{"formula": "MnFeGe2O6", "sg": "C2/c", "xc": "DFT-r2SCAN", "largest on-site spin moment [μ_B]": 4.540}
{"formula": "TiSO5", "sg": "Pnma", "xc": "DFT (LDA)", "remark": "doubtful", "electron effective mass m* [m0]": 1.03}
{"formula": "Pt2PdCoSi4", "sg": "Pm", "xc": "PET-OMat-S (machine-learned potential)", "incompressibility [GPa]": 171}
{"formula": "spinel Sn3N4", "case": "6 GPa", "xc": "DFT-r2SCAN", "electron effective mass m* [m0]": 0.14}
{"formula": "BaCd2P2", "sg": "P-3m1", "case": "under biaxial strain of -0.8% in the (0001) plane", "xc": "DFT-PBE", "remark": "without LO-TO splitting", "highest Γ-point phonon frequency [cm⁻¹]": 246, "experimental value": "unstrained BaCd2P2 (P-3m1): highest zone-centre phonon = 262 cm⁻¹ (powder, Raman)"}
{"formula": "CdS", "sg": "P-6m2", "xc": "LDA (VWN)", "remark": "doubtful", "density of electronic states g(E) within roughly 0.4 eV on either side of the Fermi level [states/eV per atom]": 0.235}
{"formula": "Cu3PbO4", "sg": "Cm", "xc": "DFT (LDA)", "density of electronic states g(E) within roughly 0.2 eV on either side of the Fermi level [states/eV per atom]": 0.343}
{"formula": "Ruddlesden–Popper Sr3Ti2O7", "case": "-0.8% [110] uniaxial strain", "xc": "PET-OMat-S (machine-learned potential)", "E_strained − E_unstrained [meV/atom]": 0.584, "uniaxial normal stress (compression negative) [GPa]": -1.757}
{"formula": "Ta3Al5", "sg": "Pmmm", "xc": "PET-OMAD-S (machine-learned potential)", "volume [Å³ per atom]": 16.0}
{"formula": "CaZn3O4", "sg": "Amm2", "xc": "rigid-ion Morse (force field)", "remark": "without LO-TO splitting", "highest Γ-point phonon frequency [cm⁻¹]": 668}
{"formula": "ScGaAl2N4", "sg": "P-42m", "case": "+2.25% shear deformation between [001] and [100]", "xc": "PBE0", "calculated VBM–CBM gap [eV]": 5.01}
{"formula": "Cu2NBr", "sg": "P-4m2", "xc": "DFT-PBE", "E_form [eV per atom]": 0.44}
{"formula": "TiSiO4", "sg": "F-43m", "xc": "MACE-MPA-0 (machine-learned potential)", "volume [Å³ per atom]": 20.9}
{"formula": "CrN", "sg": "I4/mmm", "xc": "DFT (LDA)", "remark": "doubtful", "density of electronic states g(E) within roughly 0.4 eV on either side of the Fermi level [states/eV per atom]": 0.800}
{"formula": "RuO2", "sg": "P42/mnm", "case": "at 9 GPa", "xc": "DFT-PBEsol", "density of electronic states g(E) within roughly 0.2 eV on either side of the Fermi level [states/eV per atom]": 0.535}
{"formula": "AuSn2", "sg": "Fm-3m", "xc": "DFT-PBE", "volume [Å³ per atom]": 26.1, "experimental value": "AuSn2 (Pbca): volume = 23.88 Å³/atom (diffraction)"}
{"formula": "Mo", "sg": "Im-3m", "xc": "DFT-PBE", "incompressibility [GPa]": 260, "experimental value": "bulk modulus = 264 GPa (bcc)"}
{"formula": "Cs", "sg": "Im-3m", "xc": "r2SCAN+D3(BJ)+SOC", "calculated VBM–CBM gap [eV]": 0.00, "experimental value": "band gap = 0 eV (bcc, a metal, no gap)"}
{"formula": "NiBr2", "case": "two-dimensional (2D) nanosheet", "xc": "DFT-HSE06", "calculated VBM–CBM gap [eV]": 3.39}
{"formula": "Na2F3", "sg": "R-3c", "xc": "DFT-r2SCAN", "volume [Å³ per atom]": 13.4}
{"formula": "PbSi4C5", "sg": "R3m", "case": "under biaxial strain of -3.6% in the (0001) plane", "xc": "DFT-HSE06", "remark": "doubtful: the step to a band edge, which was taken from another method's bands, may not hold here", "calculated VBM–CBM gap [eV]": 0.80}
{"formula": "tetradymite-type Sb2SeTe2", "case": "under biaxial strain of -0.8% in the (0001) plane", "xc": "PBE+D3(BJ)", "a-axis lattice constant [Å]": 4.153, "cell parameter along the c axis [Å]": 29.57, "mass density [g/cc]": 6.514, "mean nearest-neighbour (NN) spacing [Å]": 2.978, "minimum distance from Se to its nearest neighbors [Å]": 2.986, "distance from Se to its farthest first-shell neighbor [Å]": 2.986, "experimental value": "unstrained Sb2SeTe2 (rhombohedral tetradymite, R-3m): a = 4.178, c = 29.896 Å (300 K, hexagonal setting, powder XRD)"}
{"formula": "Ba2TiSnO6", "sg": "P4/mmm", "case": "under biaxial strain of +2.4% in the (001) plane", "xc": "B3LYP", "calculated minimum vertical band gap [eV]": 4.425}
{"formula": "CsCl-type InRh", "sg": "Pm-3m", "xc": "revTPSS", "E_form [eV per atom]": -0.47}
{"formula": "PdPtSbBi", "sg": "P3m1", "xc": "DFT-PBE", "volume [Å³ per atom]": 22.4}
{"formula": "ZrTiS2Se2", "sg": "P3m1", "case": "-4.5% biaxial strain in the (0001) plane, other dimensions held", "xc": "PBE+D3(BJ)", "mean nearest-neighbour (NN) spacing [Å]": 2.494, "minimum distance from Zr to its nearest neighbors [Å]": 2.496, "distance from Zr to its farthest first-shell neighbor [Å]": 2.643}
{"formula": "VO2", "sg": "I4_1/amd", "xc": "HSEsol", "net magnetization [μB per atom]": 0.33}
{"formula": "TaVO5", "sg": "P2/m", "xc": "DFT-PBEsol", "E_form [eV per atom]": -2.45}
{"formula": "LiAgCl2", "sg": "R-3m", "xc": "PW91", "remark": "doubtful: it includes the strain energy of another functional's geometry", "E_form [eV per atom]": -1.13}
{"formula": "ScBN2", "sg": "P3m1", "xc": "DFT-HSE06", "calculated VBM–CBM gap [eV]": 3.28}
{"formula": "HgIn2Se4", "sg": "I-4", "case": "-1.5% biaxial strain in the (001) plane", "xc": "PET-MAD-S 1.6 (machine-learned potential)", "lowest zone-centre optic mode frequency (negative when imaginary) [cm⁻¹]": 41.17}
{"formula": "HfZr3C4", "sg": "Pm-3m", "case": "under biaxial strain of -2.4% in the (110) plane", "xc": "DFT-PBEsol", "mass density [g/cc]": 8.537, "mean nearest-neighbour (NN) spacing [Å]": 2.271, "minimum distance from C to its nearest neighbors [Å]": 2.271, "distance from C to its farthest first-shell neighbor [Å]": 2.315, "strain component in the direction normal to (110) [%]": 1.355}